Simulation summary

C1 Si1 Ti2 (Pmn21) (constrained to the Zr2CSi lattice) was studied in rev-vdW-DF2, where its density of states within about 0.2 eV of the Fermi level equals 0.632 states/eV per atom.

Within HSE06, Zr2AgCd (P4/mmm) (on the lattice of Zr2AgZn) is found to have a lowest optical phonon at the zone centre (negative if imaginary) of 105.1 cm⁻¹.

Within vdW-DF-cx, CaZnAl (P4/nmm) (remark: without LO-TO splitting) is found to have a highest zone-center phonon of 266 cm-1.

Bi1 H2 S4 Sb1 (Cm) was studied in rVV10 (remark: doubtful), where its hole mass (harmonic mean over directions) equals 0.536 m_e.

Within r2SCAN, TiSiC2 (P-4m2) is found to have a hole mass (harmonic mean over directions) of 1.233 m_e.

Within PBEsol, K1 Mg4 Sb3 (P4/mmm) is found to have an electron effective mass of 0.39 m_e.

Within HSE06, Cd3 Se1 Te2 (C2/c) (remark: doubtful: it includes the strain energy of another functional's geometry) is found to have a formation energy of -0.46 eV/atom.

Measurements on unstrained SnTe (rock salt, Fm-3m) find a band gap of 0.18 eV. β-tin monotelluride (ε_biax = +2% in the (111) plane, all other strains zero) was studied in HISS+SOC (remark: doubtful: the gap is so narrow that the bands may be crossed or inverted), where its computed smallest direct gap equals 0.166 eV.

As1 Cs1 Mg1 (C2/m) was studied in PBEsol, where its formation energy equals -0.66 eV/atom.

Pd2 Ta3 Zn1 (P4mm) (constrained to the Zr3Pd2Zn lattice) was studied in HSE06, where its density of states within about 0.2 eV of the Fermi level equals 0.443 states/eV per atom.

Within GW (G₀W₀@r2SCAN), Co4P4SeS3 (R3) (+2.4% biaxial strain in the (10-10) plane) is found to have a computed smallest direct gap of 1.942 eV.

α-strontium disilicide was studied in r2SCAN (remark: without LO-TO splitting), where its highest zone-center phonon equals 410 cm-1.

Within r2SCAN, Ni3PdAg (C2/c) is found to have a lattice constant a of 4.513 Å, a lattice constant b of 13.38 Å, a lattice constant c of 4.526 Å, a density of 10.02 g/cm³, a mean distance to the nearest neighbour of 2.542 Å and a β of the conventional cell of 108.8 °.

MgOsO4 (P2/c) was studied in r2SCAN+rVV10, where its formation energy equals -1.73 eV/atom.

Nb4 Ta3 Zr1 (P4/mmm) was studied in r2SCAN-L, where its density of states within about 0.2 eV of the Fermi level equals 1.637 states/eV per atom.

Cu7 Ir1 (P4/mmm) was studied in PET-OMAD-S (machine-learned potential), where its elastic constant C44 equals 97.47 GPa, its Poisson's ratio (Hill average) equals 0.361, its longitudinal speed of sound in a polycrystal equals 4.625 km/s, its transverse speed of sound in a polycrystal equals 2.159 km/s and its elastic Debye temperature equals 318.6 K.

Within PET-OMat-S (machine-learned potential), ordered Mn2Ga0.5Al0.5 (Cmmm) is found to have a bulk modulus of 186 GPa.

Experiment gives Ga (Cmce) a highest zone-centre phonon of 246 cm⁻¹ (Raman scattering). elemental gallium (R-3m) was studied in PET-OMat-S (machine-learned potential) (remark: without LO-TO splitting), where its highest zone-center phonon equals 249 cm-1.

When unstrained SrCl2 (Fm-3m) is measured, the density is 3.094 g/cm³. When unstrained SrCl2 (cubic, Fm-3m) is measured, a = 7 Å. fluorite-type SrCl2 (Fm-3m) (-1.2% biaxial strain in the (111) plane) was studied in r2SCAN, where its lattice constant a equals 6.973 Å, its density equals 3.106 g/cm³, its mean distance to the nearest neighbour equals 3.007 Å, its shortest distance from Cl to its first shell of neighbours equals 3.007 Å, its longest distance from Cl to its first shell of neighbours equals 3.057 Å and its strain normal to the (111) plane equals 1.519 %.

CaSn2Se3 (P-3m1) was studied in DD-RSH-CAM, where its computed smallest direct gap equals 0.639 eV.

Br5 Cl1 K2 Ru1 (I4mm) was studied in PBEsol (remark: without LO-TO splitting), where its highest zone-center phonon equals 310 cm-1.

Within LDA, Ca1 Mo2 O8 Pb1 (I-4) is found to have a formation energy of -2.36 eV/atom.

Ga2 In1 Ti1 (P4/mmm) was studied in PET-MAD-S 1.6 (machine-learned potential), where its shear modulus (Hill average) equals 29.09 GPa, its Young's modulus (Hill average) equals 78.20 GPa, its elastic constant C11 equals 130.0 GPa, its elastic constant C12 equals 67.80 GPa, its elastic constant C13 equals 58.63 GPa and its elastic constant C33 equals 123.8 GPa.

Within PBEsol, Hg1 Mg2 Se8 Zn5 (P3m1) (+3% [11-20] uniaxial strain, lateral dimensions fixed) is found to have a lowest optical phonon at the zone centre (negative if imaginary) of 16.96 cm⁻¹.

NaHg2AlS4 (I-42m) was studied in PET-OMat-S+D3(BJ) (machine-learned potential) (remark: without LO-TO splitting), where its highest zone-center phonon equals 447 cm-1.

Se1 Zr2 (P63/mmc) was studied in optPBE-vdW, where its density of states within about 0.2 eV of the Fermi level equals 0.526 states/eV per atom.

Ni1 P2 Y1 (I-4m2) was studied in HSE06, where its elastic Debye temperature equals 524.0 K.

ordered Mg0.75Hg0.25O (P-6m2) was studied in revPBE0, where its volume equals 13.2 Å³/atom.

Al2 K2 Po3 Te1 (Fmm2) was studied in r2SCAN, where its electron effective mass equals 0.33 m_e.

Au1 Pt2 Ti3 (P4/mmm) (constrained to the Sc3Pt2Au lattice) was studied in HSE06, where its computed band gap equals 0.00 eV.

Within PBEsol, B1 N4 Sb1 Si1 (R3) is found to have a hole mass (harmonic mean over directions) of 1.500 m_e.

Al3 As3 Ga1 Sb1 (Pmm2) was studied in LDA, where its energy of mixing from GaAl3As4 and GaAl3Sb4 in the Pmm2 structure equals 11.19 meV/atom.